Calculated properties

| Formula | Space group | System | experiment | Functional | Average volume per atom [Å3/atom] |
|---|---|---|---|---|---|
| Al₄PAs₃ | R3m | - | - | PET-OMat-S (machine-learned potential) | 22.8 |
| Sr3CaO4 | Pm-3m | - | - | TPSS | 16.6 |
| Ca3BN3 | P4/mmm | -3.6% biaxial strain in the (001) plane | unstrained Ca3BN3 (P4/mmm): volume = 14.78 Å³/atom (diffraction) | MS2 | 14.0 |
| sodium antimony hexafluoride (NaSbF₆) | Fm3̄m | under 3 GPa | NaSbF6 (Fm-3m) at ambient pressure: volume = 17.13 Å³/atom (diffraction) | DFT-LDA | 16.0 |
| aluminium arsenide (AlAs) | - | under 1.5 GPa | AlAs (F-43m) at ambient pressure: volume = 22.67 Å³/atom (diffraction) | r²SCAN | 22.5 |
| cubic zirconium(III) nitride | - | biaxially strained by -1.5% in the (001) plane | unstrained ZrN (Fm-3m): volume = 11.99 Å³/atom (diffraction) | PET-OMat-S (machine-learned potential) | 11.9 |
| LaAl2Ge2 | P-3m1 | +1% uniaxial strain along [0001] | unstrained LaAl2Ge2 (P-3m1): volume = 22.43 Å³/atom (diffraction) | AM05 | 22.0 |
| Ge₃Si | P3m1 | biaxially strained by -3% in the (0001) plane | - | r²SCAN | 20.9 |
| CuAu-ordered Ga₂PAs | - | biaxially strained by +0.75% in the (001) plane | - | PET-MAD-S 1.6+D3(BJ) (machine-learned potential) | 21.3 |
| α-quartz SiO2 | P3221 | - | volume = 12.58 Å³/atom (diffraction) | GGA-PBEsol | 12.8 |
| Mo₂W | P3̄m1 | - | - | r²SCAN | 15.7 |
| MoPt | Pmma | - | - | GGA-PBE | 15.4 |
| Al₃AgCo | P3m1 | - | - | r²SCAN | 15.2 |
| hafnium nickel stannide half-Heusler | - | biaxially strained by +3.6% in the (001) plane | unstrained HfNiSn (F-43m): volume = 18.76 Å³/atom (diffraction) | GGA-PBEsol | 19.3 |
| rock-salt tantalum(IV) carbide | Fm3̄m | under 8 GPa | TaC (Fm-3m) at ambient pressure: volume = 11.04 Å³/atom (diffraction) | PET-OMAD-S (machine-learned potential) | 10.7 |
| face-centered cubic titanium | - | under 12 GPa | Ti (P63/mmc) at ambient pressure: volume = 17.64 Å³/atom (diffraction) | r²SCAN | 15.8 |
| zinc-blende ZnS | - | under uniaxial strain of +1% in the [110] direction | unstrained ZnS (F-43m): volume = 20.51 Å³/atom (diffraction) | MACE-MPA-0 (machine-learned potential) | 20.3 |
| AlAg | P3̄m1 | - | AlAg (R-3m): volume = 17.18 Å³/atom (diffraction) | PET-OMAD-S (machine-learned potential) | 16.3 |
| A15 IrTi₃ | - | - | volume = 15.71 Å³/atom (diffraction) | GGA-PBEsol | 15.2 |
| Mg₃Li₅ | Cmmm | - | - | PET-OMAD-S (machine-learned potential) | 19.9 |
| magnesium telluride (MgTe) | Fm3̄m | - | MgTe (P63mc): volume = 32.42 Å³/atom (diffraction) | PBEsol+D3(BJ) | 24.6 |
| triniobium aluminide (Nb₃Al) | Immm | - | - | GGA-PBEsol | 17.2 |
| elpasolite cesium sodium yttrium fluoride | - | - | - | GGA-PBE | 19.5 |
| B₂AsSb | R3m | biaxially strained by +1.5% in the (112̄0) plane | - | GGA-PBEsol | 16.2 |